DFT results

PBEsol gives ScIn2YN4 (P3m1, #156) a cell volume per atom of 15.5 Å³ per atom.

MACE-MPA-0 (machine-learned potential) gives TaNb2MoC3 (R3m, #160) an arithmetic mean of the Voigt and Reuss shear moduli of 91.96 GPa, a Young's modulus E in the Hill approximation of 248.8 GPa, a single-crystal elastic constant C11 of 485.1 GPa, a single-crystal elastic constant C12 of 186.0 GPa, a single-crystal elastic constant C13 of 196.5 GPa and a single-crystal elastic constant C33 of 410.0 GPa.

rev-vdW-DF2 gives FeNiI4 (C2/m, #12) an electronic DOS in a window of about ±0.2 eV centered on the Fermi energy of 0.902 states/eV per atom, a degree of spin polarisation around E_F of -71.31 % and a max. atomic spin moment m_s of 3.374 Bohr magnetons.

PBE gives SrCoNi4As3 (Cmcm) a net magnetization of 0.00 Bohr magnetons per atom.

PBEsol gives beta′-AgZn an E_form of -0.06 eV per atom. In the lab, AgZn (Pm-3m) shows a formation enthalpy of -0.068 eV/atom.

HSE06@PBE predicts that ordered W0.5Mo0.5Te2 (P-6m2, #187) (-1.5% biaxial strain in the (0001) plane) has a computed bandgap of 1.06 eV.

PBE gives CuAu3 (Pm-3m, #221) (on the lattice of LiAu3) a nearest-neighbor distance averaged over all atoms of 2.883 Å and an average Cu-site bond length (12 nearest neighbors) of 2.883 Å.

PBEsol predicts that SnS (Pnma) (-1% uniaxial strain along [001]) has a min. optical phonon freq. at Γ (imag. as negative) of 37.66 1/cm.